DFT results

- In4Se3S (P3m1, trigonal): PET-OMAD-S+D3(BJ) (machine-learned potential) volume 26.8 Å³/atom
- HfWC2 (P4/mmm): DFT (PBEsol) elastic Debye temperature 566.9 K
- MgAl2ZrO6 (P4/mmm, tetragonal): GW (G₀W₀@PBE) theoretical band gap 3.34 eV
- 1T-HfS2 (P-3m1), +1.6% biaxial strain in the (0001) plane: PBE+D3(BJ) lattice constant a 3.656 Å, lattice constant c 5.719 Å, density 6.087 g/cm³, mean distance to the nearest neighbour 2.548 Å, shortest distance from Hf to its first shell of neighbours 2.548 Å, longest distance from Hf to its first shell of neighbours 2.548 Å [expt.: unstrained HfS2 (hexagonal, P-3m1): a = 3.64 Å, density = 6 g/cm³]
- MgZn3S4 (P3m1, trigonal): DFT (PBEsol) volume 20.0 Å³/atom
- In3GaAs2Bi2 (P-4m2): DFT (PBE) bulk modulus 40 GPa
- Cs2LiAlI6 (P4/mmm, tetragonal): MACE-MPA-0 (machine-learned potential) elastic constant C44 5.68 GPa
- In4As3Sb (P3m1, trigonal): optB88-vdW volume 31.7 Å³/atom
- TaPbSe2 (P-6m2, hexagonal), -2% uniaxial strain parallel to [11-20]: PET-MAD-S 1.6 (machine-learned potential) energy relative to the unstrained cell 3.141 meV/atom, uniaxial stress, positive in tension -2.069 GPa
- 1T-chromium diselenide: vdW-DF-cx density of states within about 0.2 eV of the Fermi level 0.565 states/eV per atom, mean Fermi velocity 3.826 10⁵ m/s, spin polarisation near the Fermi level 69.16 %, largest spin moment on one atom 2.476 μB
- 3R-moly disulfide (R3m, rhombohedral): PBE+D3(BJ) volume 17.2 Å³/atom [expt.: volume = 17.68 Å³/atom (diffraction)]
- MgZnO2 (P3m1, trigonal), -3% (0001) biaxial strain: rigid-ion Morse (force field) energy relative to the unstrained cell 11.82 meV/atom, mean in-plane stress, positive in tension -5.659 GPa
- BaBiS2F (P4/nmm, tetragonal): PET-MAD-S 1.6+D3(BJ) (machine-learned potential) lowest optical phonon at the zone centre (negative if imaginary) -98.52 cm⁻¹
- Sn4CdSTe4 (R3m, rhombohedral): DFT (PBE) volume 30.3 Å³/atom
- TiNbB2 (P4/mmm, tetragonal), cell parameters taken from TiNbC2: DFT (PBE) bulk modulus 302 GPa
- MnNiP (P-62m, hexagonal), +0.8% (11-20) biaxial strain: DFT (PBEsol) density of states within about 0.2 eV of the Fermi level 0.603 states/eV per atom, spin polarisation near the Fermi level -62.65 %, largest spin moment on one atom 2.310 μB, energy relative to the unstrained cell 1.242 meV/atom, mean in-plane stress, positive in tension 2.546 GPa
- B4N3P (P-6m2, hexagonal): r²SCAN+D3(BJ) (remark: doubtful: the gap is so narrow that the bands may be inverted) hole mass (harmonic mean over directions) 0.046 m_e
- Ca3CdF8 (Pm-3m, cubic): PBE+D3(BJ) volume 13.6 Å³/atom
- Pb2TiSnO6 (P4mm, tetragonal), +1% (001) biaxial strain: DFT (PBEsol) energy relative to the unstrained cell 1.493 meV/atom, mean in-plane stress, positive in tension 2.077 GPa
- WNbS3Te (P-6m2, hexagonal): PBE+D3(BJ) lattice constant a 3.247 Å, lattice constant c 25.37 Å, density 7.176 g/cm³, mean distance to the nearest neighbour 2.528 Å, shortest distance from Nb to its first shell of neighbours 2.453 Å, longest distance from Nb to its first shell of neighbours 2.802 Å
- Al4PAs3 (Amm2, orthorhombic): LDA+SOC hole mass (harmonic mean over directions) 0.241 m_e
- WSSe, isolated sheet, isotropic in-plane strain of -1%: DFT (PBEsol) energy relative to the unstrained cell 3.344 meV/atom, mean in-plane stress, positive in tension -1.756 N/m
- NbMoCo6 (P-6m2), -2.4% uniaxial strain along [11-20]: DFT (PBE) volume 11.6 Å³/atom
- Fe3CoB4 (Pm, monoclinic), -3.6% strain along [010], no Poisson relaxation: DFT (PBEsol) (remark: doubtful) energy relative to the unstrained cell 15.69 meV/atom